First-principles data

As measured, Mo2N (I41/amd) has a formation enthalpy of -69.61 kJ/mol (powder, 298 K, combustion calorimetry). We ran PBEsol on β-Mo₂N and found that its formation enthalpy is -0.41 eV atom⁻¹. In the lab, Cs4PbBr6 (R-3c) shows an optical gap of 3.6 eV (powder, 295 K, diffuse reflectance). When zero-dimensional perovskite Cs₄PbBr₆ (No. 167) is calculated with r2SCAN, the calculated electronic band gap is 4.30 eV. In the lab, Rh2O3 (R-3c) shows a = 5.11, c = 13.83 Å (D5_1 type (corundum)). When corundum-type Rh₂O₃ is calculated with rVV10, the a-axis lattice constant is 5.233 Å and the cell length c is 14.042 Å. We ran PBE+D3 on EuZnGeS₄ (No. 70) and found that its spin magnetic moment of Eu is 6.70 μ_B. When ilmenite NaBiO₃ is calculated with r2SCAN0, the formation enthalpy is -1.19 eV atom⁻¹. We ran r2SCAN+D4 on Cs₃Cu₂I₅ (No. 62) and found that its formation enthalpy is -1.15 eV atom⁻¹. We ran LC-ωPBE on K₃Ta₂AsSe₁₁ (No. 9) (geometry optimized at the r²SCAN+rVV10 level) and found that its calculated electronic band gap is 6.56 eV. When AuCu3-type LuPt₃ is calculated with PBE, the net magnetization is 0.00 Bohr magnetons per atom. We ran LDA on K₂AgVS₄ (No. 70) and found that its formation enthalpy is -0.98 eV atom⁻¹. As measured, La3Te4 (I-43d) has a volume of 31.79 Å³/atom (diffraction). When Th3P4-type La₃Te₄ is calculated with BEEF-vdW, the atomic volume is 33.2 Å³/atom. When Th₇Rh₃ (No. 186) is calculated with HSEsol, the net magnetization is 0.00 Bohr magnetons per atom. When CsPbBr3 (Pnma) is measured, the bulk modulus is 17.5 GPa (orthorhombic perovskite, 300 K, high-pressure synchrotron powder XRD). When orthorhombic CsPbBr₃ (No. 62) is calculated with rVV10 (remark: it relaxed far from the starting structure), the bulk modulus B is 18 GPa. When NbCr2 (Fd-3m) is measured, a = 6.971 Å (MgCu2 type). When cubic Laves phase NbCr₂ is calculated with AM05, the a-axis lattice constant is 6.865 Å. In experiments on ZnS (F-43m), the zone-centre TO phonon is 272 cm⁻¹ (zincblende, Raman scattering). We ran PBE0 on cubic ZnS and found that its TO phonon frequency at Γ is 272 cm^-1. In experiments on CsGdCdSe3 (Cmcm), the band gap is 2.6 eV (single crystal, (010) face). We ran AM05 on CsGdCdSe₃ (No. 63) and found that its calculated smallest direct gap is 1.43 eV. In experiments on ZrN (Fm-3m), the formation enthalpy is -366 kJ/mol (cubic). We ran HSE06+D3 on rock-salt ZrN and found that its formation enthalpy is -2.02 eV atom⁻¹. As measured, PbCO3 (Pnma) has a formation enthalpy of -699.2 kJ/mol (cerussite, 298.15 K). We ran vdW-DF3-opt2 on cerussite (PbCO₃) (No. 62) and found that its formation enthalpy is -1.51 eV atom⁻¹. As measured, TlSe (I4/mcm) has a smallest direct gap of 0.99 eV (in the basal plane, polarised optical measurement). When tetragonal TlSe (No. 140) is calculated with SCAN, the calculated smallest direct gap is 0.89 eV. When NbSbO4 (Pna21) is calculated with r2SCAN0, the formation enthalpy is -2.31 eV atom⁻¹. Measurements on AuGa2 (Fm-3m) find a volume of 18.57 Å³/atom (diffraction). We ran revPBE on fluorite-type AuGa₂ and found that its atomic volume is 20.4 Å³/atom. Experiment gives PbSe (Fm-3m) a band gap of 0.26 eV (rocksalt, direct). When rock-salt PbSe (Fm-3m) (on the r2SCAN+rVV10 structure) is calculated with HSE06, the calculated electronic band gap is 0.72 eV. In experiments on Pb5Ge3O11 (P3), the volume is 16.95 Å³/atom (298 K, diffraction). When Pb5Ge3O11 (P3) is calculated with r2SCAN+D3, the atomic volume is 16.9 Å³/atom. Experiment gives Tb (P63/mmc) a volume of 31.97 Å³/atom (diffraction). When hexagonal close-packed Tb is calculated with r2SCAN+rVV10, the atomic volume is 32.3 Å³/atom. In the lab, FeGa3 (P42/mnm) shows a Debye temperature of 382 K (single crystal, calorimetric, T^3 term of heat capacity below 3 K). We ran r2SCAN on FeGa₃ (No. 136) and found that its longitudinal sound speed is 5.55 km s⁻¹, its shear-wave speed is 3.26 km s⁻¹ and its θ_Debye is 429 K. Experiment gives CoBr2 (P-3m1) a formation enthalpy of -52.8 kcal/mol (298 K). We ran vdW-DF3-opt2 on CdI2-type CoBr₂ and found that its formation enthalpy is -0.28 eV atom⁻¹. We ran PBE+D3 on L12 Zr₃Al and found that its elastic stiffness coefficient c33 is 158 GPa, its elastic stiffness coefficient c44 is 82.0 GPa and its elastic stiffness coefficient c66 is 82.0 GPa. In the lab, Zr2Ag (I4/mmm) shows a volume of 21.08 Å³/atom (diffraction). When Zr₂Ag (No. 139) is calculated with r2SCAN+D3, the atomic volume is 20.9 Å³/atom. Experimentally, Al2O3 (R-3c) has a refractive index of 1.768 (sapphire, single crystal, at 589.29 nm, 298 K) and a size of the birefringence of 0.008 (sapphire, single crystal, at 1053 nm). When corundum (Al₂O₃) is calculated with HSE06 (remark: of the electrons alone, at long wavelengths), the index of refraction is 1.74 and the birefringence δ is 0.00730. When Na₂CdGe₂S₆ (No. 9) is calculated with PBEsol, the a-axis lattice constant is 7.306 Å, the b lattice parameter is 12.636 Å, the cell length c is 11.546 Å and the angle between the a and c axes is 99.15 °. In the lab, ZnCO3 (R-3c) shows a bulk modulus of 124 GPa. We ran B3LYP on smithsonite (ZnCO₃) (No. 167) and found that its bulk modulus B is 121 GPa. Experimentally, VBO3 (R-3c) has a volume of 8.64 Å³/atom (diffraction). When calcite-type VBO₃ is calculated with optB88-vdW, the atomic volume is 9.0 Å³/atom. We ran r2SCAN+rVV10 on GdRh₂Si₂ (No. 139) (remark: in its own antiferromagnetic order) and found that its net magnetization is 0.00 Bohr magnetons per atom.